When ordered In0.4Ga0.6As (Cm, monoclinic) is calculated with MACE-MPA-0+D3(BJ) (machine-learned potential), the arithmetic mean of the Voigt and Reuss shear moduli is 25.76 GPa, the polycrystalline Young's modulus (Hill) is 67.90 GPa, the ν_H is 0.318, the Vickers hardness (empirical model) is 3.889 GPa, the longitudinal wave velocity of the polycrystalline aggregate is 4.241 km/s and the polycrystalline transverse sound velocity is 2.190 km/s.
We ran PBE+D3(BJ) on a neutral Ge vacancy (V(Ge)) in ordered Sn0.5Ge0.5Se2 (P-3m1, trigonal) (36-site supercell) and found that its mean outward NN displacement Δr around the defect is -0.023 Å and its maximum change in position of a host atom is 0.413 Å.
We ran DFT-LDA on a Te-on-Se substitution (Te(Se)) (site 5 of 7) in ordered NbMoS0.5Se3.5 (P3m1, trigonal) (1 out of 21) (remark: doubtful: it includes the strain energy of another functional's geometry) and found that its substitution energy E_sub is 0.67 eV.
We ran DFT (PBE) on an ultrathin sheet of vanadium trichloride and found that its maximum local spin moment is 1.789 Bohr magnetons.
When As substituting for Al in B2 RuAl (Pm-3m) (1 in 16) is calculated with DFT (PBE), the density of states within about 0.4 eV of the Fermi energy is 0.674 states/eV per atom.
When a slab cut parallel to the (001) plane of Fe-Ni compound Fe2Ni3 (roughly 13 Å in thickness, a {110} face of the cubic parent, outermost nickel substituted with platinum) is calculated with DFT (PBE), the vacuum work function is 4.93 eV.
We ran r²SCAN+rVV10 on ordered Sn0.5Ge0.5F2 (C2221, orthorhombic) and found that its enthalpy of formation is -2.31 eV per atom.
When V substituting for Hf in Hf2GeSiTe2 (P-4m2) (1 in 8) is calculated with DFT (PBE), the density of states within about 0.4 eV of the Fermi energy is 0.285 states/eV per atom.
When an ultrathin sheet of zirconium disulphide (P63/mmc, hexagonal) (1 layer thick) is calculated with vdW-DF, the ionization potential is 6.88 eV. Measurements on ZrS2 (P-3m1) find an ionisation energy of 6.9 eV (single crystal, (001) face, photoemission threshold).
When the (100) surface plane of KC (potassium carbide) (Immm, orthorhombic) (t_film = 9.3 Å) is calculated with HSE03, the computed minimum direct energy gap is 3.695 eV.
We ran DFT (r2SCAN) on a Hf-on-Sc substitution (Hf(Sc)) in MgZn2-type ScOs2 (1 out of 12) and found that its substitution energy E_sub is 0.04 eV.
When Si substituting for N (site 2 of 3) in YSc4N5 (R-3m) (1 in 15) is calculated with DFT (PBEsol) (remark: doubtful: it includes the strain energy of another functional's geometry), the substitution energy E_sub is 6.21 eV.
When L10 AgPd (P4/mmm, tetragonal) is calculated with MACE-MPA-0 (machine-learned potential), the average volume per atom is 16.7 Å³/atom.
We ran MACE-MPA-0 (machine-learned potential) on the (110) surface plane of LiPS3 (C2/m, monoclinic) (t_film = 16.9 Å) and found that its γ_surf is 0.03 J m-2.
We ran rSCAN on Cd substituting for Ga in GaBP2 (P-4m2) (1 in 8) (remark: doubtful: it includes the strain energy of another functional's geometry) and found that its substitution energy E_sub is 1.74 eV.
When Fe2PtPd (Pmmm) is calculated with DFT (PBEsol), the min. optical phonon freq. at Γ (imag. as negative) is 91.48 1/cm.
We ran PBE+D3(BJ) on an ultrathin sheet of SiSSe (P3m1, trigonal) (2L) and found that its computed minimum direct energy gap is 1.206 eV.
When a neutral B vacancy (V(B)) in AlB3P4 (P-43m, cubic) (32-site supercell) is calculated with DFT (PBEsol) (remark: doubtful: the moment doesn't fit the electron count, so bands are partly filled on this k-mesh), the total magnetic moment per cell is 0.778 Bohr magnetons and the maximum local spin moment is 0.055 Bohr magnetons.
We ran rev-vdW-DF2 on BaMgSi (barium magnesium silicide) (P4/nmm, tetragonal) and found that its density of states within about 0.2 eV of the Fermi energy is 0.129 states/eV per atom.
We ran LDA (VWN) on the (010) surface plane of indium monoiodide (Cmcm, orthorhombic) (t_film = 6.2 Å) and found that its computed minimum direct energy gap is 2.136 eV.
We ran DFT-LDA on a neutral Se vacancy (4-fold site) in GaTa4Se8 (F-43m) (26-atom cell) (remark: doubtful) and found that its density of states within about 0.4 eV of the Fermi energy is 0.358 states/eV per atom.
When VN (P63mc) is calculated with PET-OMat-S (machine-learned potential), the average volume per atom is 10.9 Å³/atom. In experiments on VN (Fm-3m), the volume is 8.77 Å³/atom (diffraction).
When the (010) surface plane of titanium disilicide (Immm, orthorhombic) (t_film = 15.4 Å) is calculated with DFT (PBE), the computed VBM–CBM gap is 0.00 eV. In experiments on bulk TiSi2 (ε), the band gap is 0 eV (metallic, no gap).
When the (0001) surface plane of β-trisilicon tetranitride (t_film = 4.4 Å) is calculated with PW91, the computed minimum direct energy gap is 1.366 eV. In experiments on bulk Si3N4 (Fd-3m), the band gap is 4.85 eV (powder, soft X-ray emission and absorption).
We ran DFT (PBEsol) on ordered Mg0.75Cd0.25O (P-43m, cubic) and found that its direction-averaged hole mass m_h (harmonic mean) is 1.473 mₑ, its arithmetic mean of the Voigt and Reuss shear moduli is 37.13 GPa, its polycrystalline Young's modulus (Hill) is 100.7 GPa, its highest phonon frequency at q = 0 for the cell used in the calculation is 521.3 1/cm, its ΔE_mix vs. F-43m CdO and F-43m MgO is 1.754 meV per atom and its ν_H is 0.356.
When ordered PbS0.25Se0.25Te0.5 (C2/m, monoclinic) is calculated with DFT (PBEsol), the computed minimum direct energy gap is 0.434 eV.
When the (100) surface of FeB-type TiSi (Pnma) (16.1 Å film) is calculated with rVV10, the vacuum work function is 3.22 eV.
We ran PET-OMAD-S+D3(BJ) (machine-learned potential) on In6AlP2As5 (Cm, monoclinic) and found that its bulk modulus K is 64 GPa.
We ran DFT (PBE) on ordered Sc0.5Ga0.5N (P3m1, trigonal) and found that its average volume per atom is 13.2 Å³/atom.
We ran hybrid DFT (HSE06) on an ultrathin sheet of tin(II) oxide (Pmn21, orthorhombic) (4L) and found that its ionization potential is 5.43 eV. In experiments on SnO (P4/nmm), the ionisation energy is 4.65 eV (film, p-type, measured in air, photoelectron spectroscopy in air).
We ran DFT (PBE) on sodium metatantalate (R3c, rhombohedral) (remark: doubtful: it includes the strain energy of another functional's geometry) and found that its enthalpy of formation is -2.62 eV per atom. When NaTaO3 (orthorhombic perovskite, Pnma) is measured, the formation enthalpy is -1378 kJ/mol (powder, 298 K, oxide melt solution calorimetry with thermochemical cycle).
When a neutral Te vacancy (V(Te)) in a sheet of WSeTe (36-site supercell) is calculated with DFT (PBE) (remark: doubtful), the ionization potential is 4.84 eV.